Simulation summary

Ti4ZnRh (P4/nmm) by DFT (r2SCAN) => lattice constant a 3.048 Å, c-axis lattice parameter 20.26 Å, crystallographic density D_x 6.349 g/cm3, average distance from each atom to its closest neighbor 2.711 Å, shortest Rh–neighbor distance in the first coordination shell 2.678 Å, maximum first-shell bond length around rhodium 2.680 Å
Hf₅TaNbC₃ (P3m1, No. 156) by hybrid DFT (HSE06) (remark: doubtful: it includes the strain energy of another functional's geometry) => heat of formation -0.50 eV atom⁻¹
BeHg₃S₂Te₂ (R3m, No. 160) by SG4 => bulk modulus B 52 GPa
VNbCo₆ (P6̄m2, No. 187) by hybrid DFT (HSE06) => density of states within about 0.2 eV of the Fermi energy 0.473 states/eV per atom
ScSbS (P4/nmm, No. 129), under uniaxial strain of +4.5% in the [001] direction by AM05 => density of states within about 0.2 eV of the Fermi energy 0.141 states/eV per atom
GeTiS2Te2 (P-3m1) by BEEF-vdW => heat of formation -0.43 eV atom⁻¹
B₆NP₅ (Pmm2, No. 25) by DFT (PBEsol) => heat of formation -0.39 eV atom⁻¹
Ge₂Si₂C (Imm2, No. 44) by TM => calculated band-gap energy 0.00 eV
MnZnGa₄O₈ (F4̄3m, No. 216), ε_biax = -1% in the (111) plane by hybrid DFT (HSE06) => total magnetic moment per atom 0.36 μ_B/atom
Zr₂WAl (P4/mmm, No. 123), in the Ti₂WAl lattice by DFT (r2SCAN) => density of states within about 0.2 eV of the Fermi energy 0.529 states/eV per atom, Fermi-surface average of v_F 4.868 10⁵ m/s, Hill shear modulus 85.01 GPa, polycrystalline Young's modulus (Hill) 228.2 GPa, elastic modulus C11 335.4 GPa, elastic modulus C12 217.7 GPa
tetragonal β-bismuth oxide by DFT (r2SCAN) => bulk modulus B 35 GPa [measured: bulk modulus 38 GPa (powder, synchrotron X-ray diffraction in a diamond anvil cell)]
Sr₃Bi₂Se₆ (R3̄m, No. 166) by r²SCAN+D3(BJ) => m_e* 0.29 m₀